rock-salt LaS; HSE06; calculated band gap 0.00 eV; vs experiment: band gap 0 eV (a metal, no gap)
C1 Ti1 (space group P-6m2, hexagonal); PBEsol; calculated band gap 0.00 eV
Mo1 S2 Se4 W2 (space group P3m1, trigonal); HSE06+D3(BJ); calculated band gap 1.13 eV
Ag5Se2Cl (space group C2/m), +2.4% biaxial strain in the (001) plane, other dimensions held; r²SCAN; calculated band gap 0.88 eV
As4 Au4 Y3 (space group Immm, orthorhombic); PBEsol; calculated band gap 0.00 eV
K2NiF4-type Ba2SnO4; TASK; calculated band gap 4.34 eV
C1 O1 Sc2 (space group R-3m, rhombohedral); PBEsol; calculated band gap 0.39 eV
CuRuI6 (space group C2/m); rev-vdW-DF2; calculated band gap 0.00 eV
KNbO3 (space group P4mm), +5.4% shear strain between [110] and [001]; GW (G₀W₀@r2SCAN); calculated band gap 3.54 eV
Hf3 Sn1 (space group P63/mmc, hexagonal); LDA; calculated band gap 0.00 eV
S4 Sn2 Te2 Zr1 (space group P-3m1, trigonal), at 8 GPa; OFR2; calculated band gap 0.00 eV
Ba4 Cl1 Sb1 Te2 (space group I4/mmm, tetragonal); r²SCAN; calculated band gap 0.90 eV
Ag2 Co5 Ir1 (space group Amm2, orthorhombic), [001] axis strained uniaxially by -1%; HSE06; calculated band gap 0.00 eV
Cu2 S1 Se3 Si1 Zn1 (space group Cm, monoclinic), Cm atomic arrangement with 50% mixed pairs; GW (G₀W₀@HSE06); calculated band gap 1.92 eV
Al5 As5 In1 Sb1 (space group P3m1, trigonal), at 4 GPa; HSE06; calculated band gap 1.43 eV
α-Fe, biaxial ε∥ = +3%, (110) plane; PBEsol; calculated band gap 0.00 eV; vs experiment: unstrained Fe (Im-3m): band gap 0 eV (a metal, no gap)
Co6 Ge3 Ni2 Si1 (space group P3m1, trigonal); LDA; calculated band gap 0.00 eV
Mn5Ga2Al (space group I4/mmm); HISS (remark: not the ground state); calculated band gap 0.00 eV
Co3PtPd3Al (space group C2/c); HSE06; calculated band gap 0.00 eV
Li2YScTe4 (space group P2/m); PBE0; calculated band gap 1.92 eV
Br6 K2 Sn1 (space group I4/m, tetragonal), lattice parameters set to K2GeBr6 values; HSEsol; calculated band gap 2.67 eV
Al1 Ni3 Pd3 Pt1 (space group C2/c, monoclinic); HSE06; calculated band gap 0.00 eV
C7H9NO2S (space group P1), +1.5% biaxial strain in the (100) plane; HSE06+D3(BJ); calculated band gap 5.13 eV
Ag3 Bi1 Se4 (space group I-42m, tetragonal), (001) in-plane biaxial strain of +2.4%, no out-of-plane cell relaxation; HSE06; calculated band gap 0.00 eV
CdAl2SnO6 (space group P-3m1), +2% biaxial strain in the (0001) plane, other dimensions held; HSE06; calculated band gap 0.25 eV
Li3VO4 (space group C2/m); DD-RSH-CAM; calculated band gap 2.98 eV; vs experiment: Li3VO4 (Pmn21): optical gap 3.87 eV (single crystal, UV-visible transmission edge)
Al1 Ba1 F1 Ge1 (space group P4/nmm, tetragonal); WC; calculated band gap 0.00 eV
Br2 Ge1 Lu2 (space group P-3m1, trigonal); HSE06+D3(BJ); calculated band gap 0.48 eV
C9H8ClNO3 (space group P-1, triclinic); evGW0@r2SCAN; calculated band gap 6.01 eV
MgZrIrCo (space group P4/nmm); optB86b-vdW+SOC; calculated band gap 0.00 eV
C2 I4 O2 Pt2 (space group C2/c, monoclinic), biaxial ε∥ = +1.6%, (010) plane; LDA; calculated band gap 1.48 eV
Ag1 Cu1 Ga3 Ni3 (space group Pmm2, orthorhombic), biaxial ε∥ = -0.75%, (100) plane; PBEsol; calculated band gap 0.00 eV